DFT results

Compound, Space group, System, measured, Method, Remark, Result
monoclinic HfZrSi2, P2_1/c, -, -, r2SCAN, -, calculated bandgap 0.00 eV
CdHgO2, P4/mmm, +2.4% biaxial strain in the (001) plane, -, PBE, -, ε_zz (z normal to the (001) plane) -2.970 %
AlYO3, P3m1, -, AlYO3 (Pnma): static permittivity = 16 (298 K), PBEsol, -, static ε_r 13.4
tetragonal AlSi2NbO8, I-4m2, -, -, HSE06, -, calculated lowest direct bandgap 5.092 eV
tetragonal TiIrCo2, P4/mmm, (110) plane strained biaxially by +0.5%, -, MACE-MPA-0 (machine-learned potential), -, energy difference ΔE with respect to the unstrained lattice 0.734 meV per atom; average in-plane stress (σ_xx + σ_yy)/2 (tensile > 0) 1.824 GPa
B11 TiCu, -, -, -, AM05, doubtful: it includes the strain energy of another functional's geometry, energy relative to the CuPt-type phase -258.3 meV per atom
cubic Zn2SSe, F-43m, -, -, PBEsol+D3(BJ), -, formation energy from the elements -0.63 eV atom⁻¹
rhombohedral Zn2HfSiO6, R3, 4 GPa, -, r2SCAN, -, cell parameter a 5.034 Å; c lattice constant 13.34 Å; crystallographic density D_x 7.372 g/cc; average nearest-neighbor distance ⟨d_NN⟩ 1.851 Å; average Si-site bond length (6 nearest neighbors) 1.795 Å
vacancy-ordered double perovskite Cs2PtCl6, -, -, optical gap = 2.16 eV (powder), HSE06@PBE, -, calculated bandgap 3.41 eV
Nb2O5, I4/mmm, -, "Nb2O5 (phase not stated): formation enthalpy = -455.2 kcal/mol (298 K, combustion calorimetry)", LDA, doubtful: it includes the strain energy of another functional's geometry, formation energy from the elements -2.86 eV atom⁻¹
tetragonal Sn2STe, P4/mmm, 0.5 GPa, -, RPBE, without LO-TO splitting, highest Γ-point phonon frequency 95 cm-1
NaNbS2, P63/mmc, "+3% biaxial strain in the (10-10) plane, other dimensions held", -, PBE, without LO-TO splitting, highest Γ-point phonon frequency 385 cm-1